Calculated properties

At the DFT (PBE) level, orthorhombic Pb4S3Se in Cmmm, orthorhombic (-1.5% biaxial strain parallel to (001)) shows a longest Se–X distance (X = first-shell neighbor) of 3.062 Å and a strain along the (001) plane normal of 1.143 %. At the LAK level, orthorhombic HfTiSi2 in Cmmm, orthorhombic shows a density of electronic states g(E) within roughly 0.2 eV on either side of the Fermi level of 0.503 states/eV per atom. At the DFT-LDA level, cubic Co in Fm-3m, cubic (FM spin arrangement) shows a DOS(E_F) of 1.149 states/eV per atom, a mean Fermi velocity ⟨v_F⟩ of 3.807 10⁵ m/s, a spin polarization P close to the Fermi level of -73.75 % and a maximum local spin moment of 1.608 Bohr magnetons. When Co (cubic close-packed (fcc), nanocrystalline, Fm-3m) is measured, the ordered moment is 1.8 μB (film, 21.6 nm, for Co, 300 K, SQUID magnetometry). At the hybrid DFT (HSE06) level, monoclinic NiPS3 in C2/m, monoclinic (+1% biaxial strain parallel to (001)) shows a net spin moment of 0.0 μB/atom. According to DFT (PBE), tetragonal Zn3SnTe4 in P4/mmm, tetragonal has a cell volume per atom of 26 Å³ per atom. At the SCAN level, orthorhombic Ge4Si in Imma, orthorhombic (-3% biaxial strain parallel to (001)) shows a calculated minimum direct band gap of 0.560 eV. Experimentally, Si0.2Ge0.8 (hexagonal (lonsdaleite, 2H) random alloy, P63/mmc) has a band gap of 0.57 eV (nanostructure, 4 K, photoluminescence). At the PW91+SOC level, tetragonal PtPd in P4/mmm, tetragonal (in the unit cell of PtAu) shows a calculated bandgap of 0.0 eV. According to DFT (PBE), Al2InN3 in Immm (on the lattice of Sc2InN3) has a calculated bandgap of 0.9 eV. According to HSE06@PBE, tetragonal Ga4AlP5 in I-4, tetragonal has a calculated minimum direct band gap of 3.039 eV. At the DFT (PBEsol) level, tetragonal BeGeP2 in I-42d, tetragonal (under uniaxial strain of +1.5% in the [001] direction) shows a mean lateral strain ε_lat of -0.394 %. According to MACE-MPA-0 (machine-learned potential), cubic TlCaCl3 in Pm-3m, cubic (in the unit cell of CsCaCl3) has a Hill-averaged shear modulus G_H of 10.07 GPa, a modulus of elasticity (Hill average) of 25.92 GPa, a stiffness matrix element C11 of 44.68 GPa, a stiffness matrix element C12 of 8.09 GPa, a stiffness matrix element C44 of 6.59 GPa and a ν_H of 0.287. At the DFT (r2SCAN) level, a two-dimensional crystal of MnPS3 (remark: doubtful: it includes the strain energy of another functional's geometry) shows a formation enthalpy of -0.3 eV/atom. According to PET-OMat-S (machine-learned potential), monoclinic W3Ru2Si10 in C2/m, monoclinic has a formation enthalpy of -0.3 eV/atom. According to PET-MAD-S 1.6 (machine-learned potential), hexagonal MoP in P6_3/mmc, hexagonal (+1.5% biaxial strain parallel to (10-10)) has a cell volume per atom of 15 Å³ per atom. In the lab, unstrained MoP (P-6m2) shows a volume of 14.35 Å³/atom (diffraction). At the DFT (PBEsol) level, monoclinic SnSi7 in Cm, monoclinic (under uniaxial strain of +3% in the [100] direction) shows a cell volume per atom of 22 Å³ per atom. According to PBE+U, cubic CaNi3Cr4O12 in Im-3, cubic has a maximum local spin moment of 2.740 Bohr magnetons. According to MACE-MPA-0+D3(BJ) (machine-learned potential), monoclinic CuGaBr4 in P2/m, monoclinic has a cell volume per atom of 25 Å³ per atom. At the DFT (PBEsol) level, Co5Ge2Si3 in C2/m (+1.5% biaxial strain in the (001) plane, other dimensions held) shows an avg. NN distance r_NN of 2.356 Å, a minimum first-shell distance around Ge of 2.333 Å and a longest Ge–X distance (X = first-shell neighbor) of 2.747 Å. According to DFT (PBEsol), a two-dimensional crystal of WSSe (ε_biax = +0.75% in plane) (remark: doubtful) has an E_vac − E_CBM of 4.1 eV. At the PBE+D3(BJ) level, TaAsCl in P63mc shows a calculated density of 8.246 g/cm³ and an avg. NN distance r_NN of 2.583 Å. At the HSE06@PBE level, tetragonal GeSi9 in I-4, tetragonal shows a calculated bandgap of 1.1 eV. At the DFT (PBEsol) level, Tl2CO in P3m1 shows a density of electronic states g(E) within roughly 0.2 eV on either side of the Fermi level of 0.211 states/eV per atom and a mean Fermi velocity ⟨v_F⟩ of 4.719 10⁵ m/s. At the optB88-vdW level, trigonal Si2SbAsTe5 in P3m1, trigonal shows a cell volume per atom of 30 Å³ per atom. According to DFT (PBEsol), a sheet of MoSe2 has an avg. NN distance r_NN of 2.514 Å, a thickness t measured between outermost atomic centres of 3.327 Å, an a-axis length of 3.265 Å and an average Se-site bond length (3 nearest neighbors) of 2.514 Å. At the DFT (r2SCAN) level, SnSi3Ge4 in Cm shows a formation enthalpy of 0.1 eV/atom. According to DFT (PBEsol), trigonal CaMg2PBi in P3m1, trigonal (+2.4% biaxial strain parallel to (11-20)) (remark: without LO-TO splitting) has an ω_max(Γ) of 280 cm-1. According to PBEsol+D3(BJ), orthorhombic Sb2Se3 in Pnma, orthorhombic (remark: doubtful) has a conduction-band effective mass of 0.17 m_0. Measurements on it find an electron mass of 2.2 m_e. At the vdW-DF-C09 level, MoReS2Se2 in P3m1 shows a formation enthalpy of -0.6 eV/atom. At the DFT (PBE) level, Ge9Si5 in R3m (+1.6% biaxial strain in the (0001) plane, other dimensions held) shows a total energy per atom referenced to zero strain of 6.366 meV per atom and an average in-plane stress (tensile positive) of 2.710 GPa. At the DFT (PBE) level, tetragonal CsNiFeAs2 in I-4m2, tetragonal shows a cell volume per atom of 22 Å³ per atom. According to PET-OMat-S (machine-learned potential), hexagonal TaNbN2 in P-6, hexagonal (-1.6% biaxial strain parallel to (0001)) has a total energy per atom referenced to zero strain of 11.91 meV per atom and an average in-plane stress (tensile positive) of -10.45 GPa. At the LDA (VWN) level, ScGaN2 in P3m1 (at 3 GPa) shows a calculated bandgap of 2.1 eV.